Calculated properties

Calculations on Zr2RhCo (space group R-3m) with HSE yield a net spin moment of 0.00 Bohr magnetons per atom.
Calculations on In2PBi (space group I-42d) with HSE yield a calculated energy band gap of 0.00 eV.
Calculations on the tungsten manganese gallium carbide WMnGaC (space group P-6m2) with PBEsol+DMFT yield a long-time d-shell moment in the paramagnet (maximum over sites) of 1.051 μB, a largest instantaneous d-shell magnetic moment of 2.184 μB and a quasiparticle mass enhancement 1/Z of 2.163.
Calculations on AlBNSb (space group P3m1) (4 GPa) with r²SCAN+rVV10 yield a density of states within about 0.4 eV of the Fermi energy of 0.143 states/eV per atom.
With AM05, we obtain for intermetallic MnCo4Al5 (space group P4/mmm) (using the MnCo4Ga5 cell parameters) a density of states within about 0.2 eV of the Fermi energy of 0.428 states/eV per atom, a near-E_F spin polarization of 3.24 % and a largest atomic spin magnetic moment of 2.212 μB.
With GGA-PBEsol, we obtain for intermetallic CrAgNi2 (space group F222) a mass density of 9.202 g/cm3, a mean NN distance of 2.570 Å, a length of lattice vector a of 5.140 Å, a lattice constant b of 5.148 Å, a c-axis lattice parameter of 7.563 Å and a ⟨d_NN⟩ (Ag site, 12-fold coordination) of 2.606 Å.
With PET-OMat-S (machine-learned potential), we obtain for intermetallic Nb2Ir3Co3 (space group P-6m2) (remark: without LO-TO splitting) a highest Γ-point phonon frequency of 232 cm-1.
Calculations on full-Heusler MnNi2Sb with LDA yield a density of states within about 0.2 eV of the Fermi energy of 0.558 states/eV per atom, a mean Fermi velocity ⟨v_F⟩ of 4.530 10⁵ m/s, a near-E_F spin polarization of -7.34 % and a largest atomic spin magnetic moment of 3.334 μB.
Calculations on TlGeS3 (space group P-31m) with r²SCAN+D3(BJ) yield a hole effective mass m_h* harmonically averaged over directions of 1.080 m0, a G_H of 15.45 GPa, an isotropic Young's modulus in the Voigt–Reuss–Hill (VRH) scheme of 39.94 GPa, a C11 of 95.72 GPa and a C12 of 38.93 GPa.
Calculations on ordered Hg0.5Zn0.5O (space group R-3m) (-1.6% (10-10) biaxial strain) with optB88-vdW (remark: doubtful: a label or description may not fit the structure that was computed) yield a calculated energy band gap of 0.94 eV.
Calculations on InSb3S2Te4 (space group Pm) with r²SCAN50 yield a calculated lowest direct bandgap of 2.550 eV.
Calculations on CsIrF6 (space group R-3m) with SevenNet-0 (machine-learned potential) yield a formation energy per atom of -1.93 eV/atom.
Calculations on K5AgO2Se (space group P4/mmm) with HISS (remark: without LO-TO splitting) yield a highest Γ-point phonon frequency of 548 cm-1.
With SOGGA11, we obtain for the magnesium zirconium sulfide MgZrS2 (space group P6_3/mmc) a formation energy per atom of -1.55 eV/atom.
With rVV10, we obtain for C4H8N10O8 (space group P-1) (6 GPa) a mean atomic volume of 8.1 Å^3/atom. Experimentally, C4H8N10O8 (P-1) at ambient pressure has a volume of 9.79 Å³/atom (296 K, diffraction).
With PBEsol+D3, we obtain for the potassium lithium zinc oxide KLiZnO2 (space group C2/m) (remark: doubtful: it includes the strain energy of another functional's geometry) a formation energy per atom of -1.83 eV/atom.
With DSH, we obtain for KClF6 (space group R-3m) (+1.6% biaxial strain in the (11-20) plane) a calculated lowest direct bandgap of 7.170 eV.
With SevenNet-0 (machine-learned potential), we obtain for intermetallic V4Os3Co (space group P4/mmm) a G_H of 46.84 GPa, an isotropic Young's modulus in the Voigt–Reuss–Hill (VRH) scheme of 132.8 GPa, a C11 of 331.1 GPa, a C12 of 248.8 GPa, a C13 of 248.8 GPa and a C33 of 273.3 GPa.
Calculations on TlOBr (space group Pmmn) with DSH yield a calculated lowest direct bandgap of 2.299 eV.
With PET-MAD-S 1.6 (machine-learned potential), we obtain for the sodium barium lanthanum bromide NaBaLaBr6 (space group P3) a G_H of 14.59 GPa, an isotropic Young's modulus in the Voigt–Reuss–Hill (VRH) scheme of 37.84 GPa, a C11 of 46.70 GPa, a C12 of 21.34 GPa, a C13 of 24.06 GPa and a C33 of 46.50 GPa.
Calculations on MoVSeTe3 (space group P3m1) with rVV10 yield a mean atomic volume of 25.1 Å^3/atom.
With MACE-MPA-0 (machine-learned potential), we obtain for the hafnium molybdenum phosphide HfMo6P4 (space group P-6m2) a G_H of 65.54 GPa, an isotropic Young's modulus in the Voigt–Reuss–Hill (VRH) scheme of 176.8 GPa, a C11 of 273.2 GPa, a C12 of 179.3 GPa, a C13 of 149.7 GPa and a C33 of 259.4 GPa.
Calculations on intermetallic MnFePtNi (space group Imm2) with HSE (remark: doubtful: it relaxed to a cell whose proportions differ from the given one's by over 8%) yield a calculated energy band gap of 0.00 eV.
Calculations on Sr3Cu2Fe2O5S2 (space group I4/mmm) (+2% (001) biaxial strain) with GGA-PBEsol yield a density of states within about 0.4 eV of the Fermi energy of 0.318 states/eV per atom, a near-E_F spin polarization of -24.59 %, a largest atomic spin magnetic moment of 3.144 μB, an E_strain of 6.526 meV atom⁻¹ and a mean in-plane normal stress in the tension-positive convention of 3.903 GPa.